[PET-MAD-S 1.6 (machine-learned potential)] rock-salt TiC (space group Fm-3m): Voigt–Reuss–Hill shear modulus = 177.7 GPa, Young's modulus E in the Hill approximation = 430.1 GPa, elastic constant C11 = 500.7 GPa, elastic constant C12 = 120.8 GPa, elastic constant C44 = 170.0 GPa, polycrystalline Poisson's ratio ν (Hill average) = 0.210; vs lab value: shear modulus = 193.1 GPa, Young's modulus = 462 GPa (5% porosity), C11 = 500 GPa (NaCl structure), C12 = 110 GPa (single crystal), C44 = 175 GPa, Poisson's ratio = 0.19 (ceramic, 298 K, hot-pressed, pulse echo overlap)
[PET-MAD-S 1.6 (machine-learned potential)] W2IrPt (space group Pmm2): Voigt–Reuss–Hill shear modulus = 146.9 GPa, Young's modulus E in the Hill approximation = 374.0 GPa, polycrystalline Poisson's ratio ν (Hill average) = 0.273, isotropic aggregate VP = 4.759 km/s, transverse sound velocity vt of the polycrystalline aggregate = 2.659 km/s, θD^el = 356.7 K
[PET-MAD-S 1.6 (machine-learned potential)] ordered Mg0.5Zn0.5O (space group Pmm2): Voigt–Reuss–Hill shear modulus = 44.72 GPa, Young's modulus E in the Hill approximation = 120.7 GPa
[GFN1-xTB (tight binding)] Al3P2As (space group I-4m2): Voigt–Reuss–Hill shear modulus = 34.81 GPa, Young's modulus E in the Hill approximation = 89.41 GPa, elastic constant C11 = 123.9 GPa, elastic constant C12 = 29.94 GPa, elastic constant C13 = 53.89 GPa, elastic constant C33 = 98.95 GPa
[DFT-PBE] GaAs: Voigt–Reuss–Hill shear modulus = 40.44 GPa, Young's modulus E in the Hill approximation = 99.19 GPa, elastic constant C11 = 98.74 GPa, elastic constant C12 = 41.28 GPa, elastic constant C44 = 50.85 GPa; vs lab value: shear modulus = 46.6 GPa, Young's modulus = 120.4 GPa (zincblende, isotropic polycrystal average), C11 = 118.8 GPa (single crystal, 293 K, ultrasonic), C12 = 53.72 GPa (β-ZnS type, single crystal, 298 K), C44 = 59.4 GPa (zinc blende, 300 K)
[CHGNet 0.3.0 (machine-learned potential)] Fe3Si (space group Pm-3m): Voigt–Reuss–Hill shear modulus = 33.41 GPa, Young's modulus E in the Hill approximation = 85.43 GPa, elastic constant C11 = 74.43 GPa, elastic constant C12 = 59.15 GPa, elastic constant C44 = 78.51 GPa, polycrystalline Poisson's ratio ν (Hill average) = 0.278; vs lab value: Fe3Si (Fm-3m): shear modulus = 88 GPa (experimental value quoted from Rausch and Kayser), Young's modulus = 228 GPa (experimental value quoted from Rausch and Kayser)
[MACE-MPA-0 (machine-learned potential)] TiSiO4 (space group F-43m): Voigt–Reuss–Hill shear modulus = 26.73 GPa, Young's modulus E in the Hill approximation = 73.93 GPa, elastic constant C11 = 127.2 GPa, elastic constant C12 = 94.16 GPa, elastic constant C44 = 36.92 GPa, polycrystalline Poisson's ratio ν (Hill average) = 0.383
[DFT-PBE] CdAs2O6 (space group P-31m): Voigt–Reuss–Hill shear modulus = 58.59 GPa, Young's modulus E in the Hill approximation = 152.7 GPa, elastic constant C11 = 297.8 GPa, elastic constant C12 = 127.5 GPa, elastic constant C13 = 62.84 GPa
[PET-OMAD-S+D3(BJ) (machine-learned potential)] BaCl2 (space group P-3m1): Voigt–Reuss–Hill shear modulus = 30.70 GPa, Young's modulus E in the Hill approximation = 58.62 GPa, relative energy vs. the Pnma polymorph = 161.0 meV atom⁻¹, polycrystalline Poisson's ratio ν (Hill average) = -0.045
[DFT-PBEsol] wurtzite Si0.5Ge0.5: Voigt–Reuss–Hill shear modulus = 55.95 GPa, Young's modulus E in the Hill approximation = 136.7 GPa, relative energy vs. the R3 polymorph = 6.41 meV atom⁻¹
[MACE-MPA-0 (machine-learned potential)] MgCaZnO3 (space group P3m1): Voigt–Reuss–Hill shear modulus = 13.44 GPa, Young's modulus E in the Hill approximation = 38.43 GPa, elastic constant C11 = 135.7 GPa, elastic constant C12 = 75.37 GPa, elastic constant C13 = 57.74 GPa, elastic constant C33 = 169.6 GPa
[PET-OMAD-S (machine-learned potential)] TaCu (space group P4/mmm): Voigt–Reuss–Hill shear modulus = 63.94 GPa, Young's modulus E in the Hill approximation = 171.2 GPa, elastic constant C11 = 258.1 GPa, elastic constant C12 = 163.3 GPa, elastic constant C13 = 123.2 GPa, elastic constant C33 = 258.1 GPa